Calculated properties

TiCl₃, free-standing 2D crystal by DFT-PBE (remark: doubtful) → unit cell dimension a 6.078 Å
ordered Sn₀.₅Si₀.₅O₂ in Ima2, #46 by DFT-PBEsol → unit cell dimension a 5.538 Å, lattice constant b 9.441 Å, lattice parameter c 10.81 Å, ρ 2.478 g/cc, mean NN distance 1.722 Å
WMoSi4 in P2, -2.4% biaxial strain in the (001) plane by DFT-PBEsol → unit cell dimension a 4.473 Å, lattice constant b 6.432 Å, lattice parameter c 8.045 Å, ρ 8.441 g/cc, mean NN distance 2.502 Å, smallest first-neighbour distance of silicon 2.492 Å
BaTiS₃ in Amm2, #38 by DFT-PBEsol → unit cell dimension a 4.753 Å, lattice constant b 6.759 Å, lattice parameter c 6.789 Å, ρ 4.284 g/cc, mean NN distance 2.511 Å, d_min(Ti–any atom) 2.280 Å
alpha-quartz SiO₂ in P3₁21, #152, +0.75% biaxial strain in the (0001) plane by DFT-PBE → unit cell dimension a 5.060 Å, lattice parameter c 5.508 Å, ρ 2.450 g/cc, mean NN distance 1.636 Å, smallest first-neighbour distance of oxygen 1.636 Å, longest O bond length in the first coordination shell 1.639 Å [lab value: unstrained SiO2 (quartz, P3121): a = 4.903, c = 5.393 Å; unstrained SiO2 (α-quartz (low quartz), P3121): density 2.65 g/cm³]
IrCu7 in P4/mmm, -0.75% uniaxial strain along [110] by DFT-PBEsol → unit cell dimension a 3.614 Å, lattice parameter c 7.237 Å, ρ 11.19 g/cc, mean NN distance 2.530 Å, smallest first-neighbour distance of iridium 2.547 Å, longest Ir bond length in the first coordination shell 2.590 Å
Sn₃CdO₄ in C2/m, #12 by rev-vdW-DF2 → unit cell dimension a 4.899 Å, lattice constant b 4.633 Å, lattice parameter c 23.32 Å, ρ 6.688 g/cc, mean NN distance 2.204 Å, conventional unit cell angle β 92.55 degrees
Nd₂Ni₃Ge₂ in Pmma, #51 by DFT-PBE → unit cell dimension a 9.313 Å, lattice constant b 4.041 Å, lattice parameter c 6.872 Å
V2WMoS8 in Pmm2, +1.5% biaxial strain in the (010) plane by PBE+D3(BJ) → unit cell dimension a 3.191 Å, lattice constant b 11.70 Å, lattice parameter c 5.533 Å, ρ 5.128 g/cc, mean NN distance 2.364 Å, smallest first-neighbour distance of molybdenum 2.393 Å
ordered Si₀.₅Ge₂.₅N₄ in Pm, #6, +1.5% uniaxial strain along [001] by DFT-PBEsol → unit cell dimension a 7.962 Å, lattice constant b 3.049 Å, lattice parameter c 8.108 Å, ρ 4.926 g/cc, mean NN distance 1.810 Å, smallest first-neighbour distance of germanium 1.823 Å
ordered Zr₀.₂₅Ti₀.₇₅Si in Cc, #9 by DFT-PBE → unit cell dimension a 7.373 Å, lattice constant b 13.35 Å, lattice parameter c 6.290 Å, ρ 4.597 g/cc, mean NN distance 2.502 Å, conventional unit cell angle β 125.9 degrees
chalcopyrite BeSiN2 in I-42d by DFT-PBE → unit cell dimension a 4.074 Å, lattice parameter c 8.167 Å, ρ 3.190 g/cc, mean NN distance 1.760 Å, smallest first-neighbour distance of beryllium 1.776 Å, longest Be bond length in the first coordination shell 1.776 Å [lab value: BeSiN2 (wurtzite, P63mc): density 3.24 g/cm³ (calculated from lattice parameters, X-ray)]
ordered Sc₀.₅In₀.₂₅Al₀.₂₅N in P2/m, #10, +2.25% uniaxial strain along [001] by DFT-PBE → unit cell dimension a 5.428 Å, lattice constant b 3.167 Å, lattice parameter c 5.643 Å, ρ 5.266 g/cc, mean NN distance 2.211 Å, smallest first-neighbour distance of scandium 2.199 Å
Pt₃Ni₅Ge₃Si₅ in Pm, #6, +0.5% biaxial strain in the (001) plane by DFT-PBEsol → unit cell dimension a 5.362 Å, lattice constant b 3.495 Å, lattice parameter c 11.60 Å, ρ 9.447 g/cc, mean NN distance 2.344 Å, smallest first-neighbour distance of nickel 2.240 Å
Cr₃Se₄, free-standing 2D crystal by DFT-PBEsol → unit cell dimension a 3.591 Å, mean NN distance 2.500 Å, vertical distance between the top and bottom atoms 9.027 Å
ordered Cd₁.₅Zn₁.₅CTe in Cmm2, #35, +3.6% biaxial strain in the (001) plane by DFT-PBE → unit cell dimension a 7.495 Å, lattice constant b 8.626 Å, lattice parameter c 6.680 Å, ρ 6.250 g/cc, mean NN distance 2.353 Å, smallest first-neighbour distance of tellurium 2.849 Å
PbSnCdSe₃ in I4mm, #107, at 4 GPa by DFT-PBEsol → unit cell dimension a 4.117 Å, lattice parameter c 17.23 Å, ρ 7.679 g/cc, mean NN distance 2.774 Å, smallest first-neighbour distance of cadmium 2.724 Å, longest Cd bond length in the first coordination shell 2.912 Å
ordered ZnS₀.₅Se₀.₅ in P3m1, #156 by DFT-PBEsol → unit cell dimension a 3.881 Å, lattice parameter c 6.379 Å, ρ 4.826 g/cc, mean NN distance 2.352 Å, smallest first-neighbour distance of selenium 2.412 Å, longest Se bond length in the first coordination shell 2.446 Å
Cu₂Cr₃NbO₈ in P6₃mc, #186 by PBE+U → unit cell dimension a 6.048 Å, lattice parameter c 9.813 Å
Re₃B in Cmcm, #63, +1% uniaxial strain along [010] by DFT-PBE → unit cell dimension a 2.895 Å, lattice constant b 9.489 Å, lattice parameter c 7.316 Å, ρ 18.82 g/cc, mean NN distance 2.240 Å, smallest first-neighbour distance of rhenium 2.225 Å [lab value: Re3B (Cmcm): a = 2.89, b = 9.313, c = 7.258 Å (diffraction, on the paper's own axes); unstrained Re3B (Cmcm): density 19.355 g/cm³ (X-ray)]
TaMoN2 in C2/m by DFT-PBE → unit cell dimension a 12.59 Å, lattice constant b 2.910 Å, lattice parameter c 7.659 Å, ρ 12.03 g/cc, mean NN distance 2.194 Å, conventional unit cell angle β 115.9 degrees
GeSi₅ in C2/m, #12, -1.5% uniaxial strain along [010] by DFT (LDA) → unit cell dimension a 14.33 Å, lattice constant b 3.775 Å, lattice parameter c 9.195 Å, ρ 2.959 g/cc, mean NN distance 2.333 Å, smallest first-neighbour distance of germanium 2.356 Å
Rb₂K₄Cr₂O₇ in P2₁/c, #14 by PBE+U → unit cell dimension a 6.748 Å, lattice constant b 9.297 Å, lattice parameter c 11.42 Å, conventional unit cell angle β 124.1 degrees
SrAl₂TiO₆ in Imm2, #44, -3% biaxial strain in the (010) plane by DFT-PBE → unit cell dimension a 5.272 Å, lattice constant b 7.760 Å, lattice parameter c 4.995 Å, ρ 4.639 g/cc, mean NN distance 1.898 Å, smallest first-neighbour distance of strontium 2.249 Å
GaAl2SbAs2 in I-4m2, at 2 GPa by DFT-PBE → unit cell dimension a 4.135 Å, lattice parameter c 17.52 Å, ρ 4.383 g/cc, mean NN distance 2.507 Å, smallest first-neighbour distance of antimony 2.622 Å, longest Sb bond length in the first coordination shell 2.622 Å
wurtzite GaN by DFT-PBEsol → unit cell dimension a 3.183 Å, lattice parameter c 5.185 Å, ρ 6.113 g/cc, mean NN distance 1.946 Å, smallest first-neighbour distance of gallium 1.946 Å, longest Ga bond length in the first coordination shell 1.953 Å [lab value: a = 3.189, c = 5.186 Å (wurtzite, quoted experimental value), density 6.095 g/cm³]
ordered Ge₀.₅Si₀.₅O₂ in P3̄m1, #164 by DFT-PBE (remark: doubtful) → unit cell dimension a 5.438 Å, lattice parameter c 8.989 Å, mean NN distance 1.660 Å
CdMnZnS₃ in Imm2, #44, +1.5% biaxial strain in the (001) plane by DFT-PBEsol → unit cell dimension a 3.927 Å, lattice constant b 3.944 Å, lattice parameter c 16.48 Å, ρ 4.279 g/cc, mean NN distance 2.372 Å, smallest first-neighbour distance of zinc 2.340 Å
ordered Cd₀.₅Zn₀.₅O in Cm, #8, Cm order with 61% unlike pairs by DFT-PBEsol → unit cell dimension a 17.56 Å, lattice constant b 3.360 Å, lattice parameter c 5.968 Å, ρ 6.275 g/cc, mean NN distance 2.025 Å, conventional unit cell angle β 108.9 degrees
ordered AlP₀.₅As₀.₅ in P3m1, #156, -1.5% biaxial strain in the (11-20) plane by DFT-PBEsol → unit cell dimension a 3.900 Å, lattice parameter c 19.11 Å, ρ 3.123 g/cc, mean NN distance 2.378 Å, smallest first-neighbour distance of phosphorus 2.357 Å, longest P bond length in the first coordination shell 2.387 Å
NaBiF₂Br₂ in P4mm, #99 by DFT-PBE → unit cell dimension a 4.102 Å, lattice parameter c 7.198 Å, ρ 5.892 g/cc, mean NN distance 2.671 Å
InAl₅N₃As₃ in P3m1, #156 by PBE+D3(BJ) → unit cell dimension a 3.266 Å, lattice parameter c 21.15 Å, ρ 4.389 g/cc, mean NN distance 2.091 Å, smallest first-neighbour distance of aluminum 1.846 Å, longest Al bond length in the first coordination shell 1.995 Å